- rocksalt magnesium selenide (Fm-3m), +1.5% biaxial strain in the (110) plane: GGA-PBEsol (remark: without LO-TO splitting) highest optical phonon frequency at Γ 185 cm-1
- TiMo2 (Cmme): PET-OMat-S (machine-learned potential) (remark: without LO-TO splitting) highest optical phonon frequency at Γ 240 cm-1
- Sr2SiSe5 (Cm), on the lattice of Ba2SiSe5: r²SCAN (remark: without LO-TO splitting) highest optical phonon frequency at Γ 454 cm-1
- Ba2LaTaO6 (R-3), -1.2% biaxial strain in the (10-10) plane: HSE (remark: without LO-TO splitting) highest optical phonon frequency at Γ 801 cm-1
- Al5N2P2As (R3m), -3% uniaxial strain along [1-100]: GGA-PBEsol (remark: without LO-TO splitting) highest optical phonon frequency at Γ 700 cm-1
- Si6CSn2Ge3 (C2), +1.6% biaxial strain in the (001) plane, other dimensions held: GGA-PBEsol (remark: without LO-TO splitting) highest optical phonon frequency at Γ 621 cm-1
- Zn2Si (Fm-3m), +2% biaxial strain in the (001) plane: GGA-PBEsol (remark: without LO-TO splitting) highest optical phonon frequency at Γ 248 cm-1
- TiRu2NiAl2 (Cmmm): r²SCAN (remark: without LO-TO splitting) highest optical phonon frequency at Γ 359 cm-1
- Ta2Mo (Fmmm): PET-OMat-S (machine-learned potential) (remark: without LO-TO splitting) highest optical phonon frequency at Γ 190 cm-1
- AuGa (P6_3/mmc), on the lattice of AuSn: GGA-PBEsol (remark: without LO-TO splitting) highest optical phonon frequency at Γ 142 cm-1
- Bi2OS2 (C2/m): r2SCAN+D3(BJ) (remark: without LO-TO splitting) highest optical phonon frequency at Γ 579 cm-1
- ZnHg2TeSSe (P2_1): r²SCAN (remark: without LO-TO splitting) highest optical phonon frequency at Γ 289 cm-1
- Sc3Cu2Zn (P4/mmm), -0.5% uniaxial strain along [110]: MACE-MPA-0 (machine-learned potential) (remark: without LO-TO splitting) highest optical phonon frequency at Γ 166 cm-1
- CdZn2SeTe2 (P2), +2.4% uniaxial strain along [010], other dimensions held: LDA (remark: without LO-TO splitting) highest optical phonon frequency at Γ 198 cm-1
- Ca6AgAuGa4 (I4/mmm): r²SCAN (remark: without LO-TO splitting) highest optical phonon frequency at Γ 213 cm-1
- ordered In0.2Ga0.8P0.4As0.6 (R3m), +1.2% biaxial strain in the (0001) plane: HSE (remark: without LO-TO splitting) highest optical phonon frequency at Γ 374 cm-1
- CuAu-I ordered In0.5Ga0.5As, +3% uniaxial strain along [001], other dimensions held: PET-OMat-S+D3(BJ) (machine-learned potential) (remark: without LO-TO splitting) highest optical phonon frequency at Γ 232 cm-1
- Au2CuSn (R3m): PET-OMAD-S (machine-learned potential) (remark: without LO-TO splitting) highest optical phonon frequency at Γ 191 cm-1
- TiRuPdGa (I-4m2): PET-OMat-S (machine-learned potential) (remark: without LO-TO splitting) highest optical phonon frequency at Γ 241 cm-1
- LiVOsGe (F-43m): PET-MAD-S 1.6 (machine-learned potential) (remark: without LO-TO splitting) highest optical phonon frequency at Γ 425 cm-1
- S (Cmme): HSE06+D3 (remark: without LO-TO splitting) highest optical phonon frequency at Γ 774 cm-1 [expt.: S (Fddd): highest zone-centre phonon = 477 cm⁻¹ (the highest of the modes with A_g symmetry, below 20 K, by vibrational spectroscopy)]
- BaBiSe3 (Imma): r²SCAN (remark: without LO-TO splitting) highest optical phonon frequency at Γ 186 cm-1
- ordered In0.25Al0.75P0.75As0.25 (P3m1): MACE-MPA-0 (machine-learned potential) (remark: without LO-TO splitting) highest optical phonon frequency at Γ 432 cm-1
- Li2ZnSiSe2S2 (C2): r²SCAN (remark: without LO-TO splitting) highest optical phonon frequency at Γ 499 cm-1